Computed values

Q: What does PBEsol give for Hf2Zr2TiCrN6 (space group C2) (remark: not the ground state)?
A: The DOS near E_F (about ±0.4 eV) is 0.431 states/eV per atom, the spin polarisation of the electronic states near the Fermi level is 14.92 %, the shear modulus (VRH average) is 154.1 GPa, the Hill-averaged Young's modulus is 387.9 GPa, the highest Γ-point phonon frequency of the simulation cell is 600.5 cm-1 and the maximum local spin moment is 2.094 Bohr magnetons.

Q: What does PBEsol give for α-germanium?
A: The average volume per atom is 22.8 Å^3/atom.
As measured, it has a volume of 22.64 Å³/atom (298 K, diffraction).

Task: estimate the PET-OMat-S (machine-learned potential) result for SnGe4SiN8 (space group #160).
Answer: average volume per atom 10.5 Å^3/atom

Task: estimate the CHGNet 0.3.0 (machine-learned potential) result for Pb2SeTe (space group R-3m) (+1.5% biaxial strain in the (0001) plane).
Answer: average volume per atom 32.8 Å^3/atom

Task: estimate the MACE-MPA-0 (machine-learned potential) result for Sc3GaAl2N6 (space group #156).
Answer: B_0 159 GPa

Task: estimate the PET-OMAD-S+D3(BJ) (machine-learned potential) result for Sc2InYN4 (space group #12).
Answer: average volume per atom 12.0 Å^3/atom

Task: estimate the HSE06 result for hexagonal La2O3 (space group P-3m1) (+2% uniaxial strain along [1-100], other dimensions held).
Answer: calculated band-gap energy 5.17 eV
As measured, unstrained La2O3 (P-3m1) has a band gap of 5.4 eV (single crystal, optical absorption edge).

Q: What does HSE06 give for Sr2PbSnO6 (space group #14) (P = 8 GPa)?
A: The lattice parameter a is 5.687 Å, the unit-cell edge length b is 5.754 Å, the c-axis length is 9.865 Å, the density ρ is 7.512 g/cm³, the ⟨d_NN⟩ is 2.127 Å and the shortest Sn–X distance (X in the first shell) is 2.034 Å.

Task: estimate the PBEsol result for MgZn5S5Se (space group #156).
Answer: calculated band-gap energy 1.60 eV

Task: estimate the SOGGA11 result for ScTa3Ag4 (space group #107).
Answer: DOS near E_F (about ±0.2 eV) 0.612 states/eV per atom

Q: What does r²SCAN give for ZrGe4SiN8 (space group #160)?
A: The formation energy per atom is -0.34 eV/atom.

Task: estimate the PBEsol result for rhombohedral Ba2BiTaO6 (+2% (10-10) biaxial strain) (remark: without LO-TO splitting).
Answer: ω_max(Γ) 745 cm-1

Task: estimate the B1WC result for Cu2Ga2Se3S (space group #5) (P = 4 GPa).
Answer: average volume per atom 19.6 Å^3/atom

Task: estimate the LDA result for Mg2SeCl2 (space group #164).
Answer: calculated band-gap energy 2.82 eV

Q: What does HSE06 give for TaPd (space group #129) (ε_[100] = +0.8%, uniaxial) (remark: without LO-TO splitting)?
A: The ω_max(Γ) is 203 cm-1.

Task: estimate the PET-OMAD-S+D3(BJ) (machine-learned potential) result for ZrMo2O8 (space group P-3m1).
Answer: average volume per atom 15.8 Å^3/atom
As measured, ZrMo2O8 (C2/c) has a volume of 13.00 Å³/atom (diffraction).

Task: estimate the PBEsol result for NaCaLuH6 (space group #174).
Answer: elastic constant C13 23.86 GPa, elastic constant C33 135.6 GPa, elastic constant C44 40.02 GPa, ν_VRH 0.200, longitudinal acoustic velocity (polycrystalline average) 4.955 km/s and polycrystalline transverse sound velocity 3.035 km/s

Task: estimate the PET-OMAD-S+D3(BJ) (machine-learned potential) result for Zn3CdO2S2 (space group #5) (+3% (001) biaxial strain).
Answer: elastic strain energy 8.761 meV per atom and average of the two in-plane principal stresses (tension taken as positive) 2.956 GPa

Task: estimate the PET-OMAD-S (machine-learned potential) result for TiAg2In (space group #99).
Answer: elastic constant C44 54.33 GPa, ν_VRH 0.339, longitudinal acoustic velocity (polycrystalline average) 4.160 km/s, polycrystalline transverse sound velocity 2.055 km/s and Debye temperature from elastic constants 263.9 K

Q: What does PET-OMAD-S (machine-learned potential) give for In2Al2NP3 (space group #25) (ε_[010] = -1.5%, uniaxial) (remark: without LO-TO splitting)?
A: The ω_max(Γ) is 634 cm-1.

Q: What does r²SCAN give for hafnium indium carbide (space group #166)?
A: The density ρ is 11.43 g/cm³, the ⟨d_NN⟩ is 2.484 Å, the lattice parameter a is 3.313 Å, the c-axis length is 22.18 Å and the ⟨d⟩ from the In site to its 12 NNs is 3.222 Å.
In the lab, Hf2InC (P63/mmc) shows a density of 11.57 g/cm³ (theoretical density from lattice parameters).

Task: estimate the HSE06 result for Pt5Ni (space group #123) (remark: doubtful).
Answer: lowest optical-branch frequency at the BZ center (negative for an imaginary mode) -143.0 cm-1

Q: What does PET-MAD-S 1.6 (machine-learned potential) give for PtSe (space group #131)?
A: The highest Γ-point phonon frequency of the simulation cell is 295.0 cm-1.

Q: What does r²SCAN give for NiRhF6 (space group #148) (+2.4% (0001) biaxial strain) (remark: without LO-TO splitting)?
A: The ω_max(Γ) is 567 cm-1.

Task: estimate the rev-vdW-DF2 result for ScLaPt2Al2 (space group #164) (P = 12 GPa).
Answer: average volume per atom 18.3 Å^3/atom

Q: What does PBEsol give for NbTaW2Si2 (space group Fmm2) (remark: without LO-TO splitting)?
A: The ω_max(Γ) is 466 cm-1.

Q: What does r²SCAN give for Ti2TaZn (space group #123)?
A: The lowest optical-branch frequency at the BZ center (negative for an imaginary mode) is 130.7 cm-1.

Q: What does r²SCAN0 give for Cs2RbTlCl4 (space group #139) (ε_[001] = -1%, uniaxial)?
A: The average volume per atom is 38.5 Å^3/atom.

Task: estimate the PET-OMat-S (machine-learned potential) result for Si3C (space group #44) (remark: without LO-TO splitting).
Answer: ω_max(Γ) 645 cm-1

Task: estimate the PBEsol result for InGaAl2P2Sb2 (space group #3).
Answer: calculated band-gap energy 0.29 eV

Q: What does r²SCAN give for Ti2CSi (space group #26)?
A: The formation energy per atom is -0.55 eV/atom.

Task: estimate the RPA@r²SCAN result for LaCu2InO4 (space group #164).
Answer: formation energy per atom -1.82 eV/atom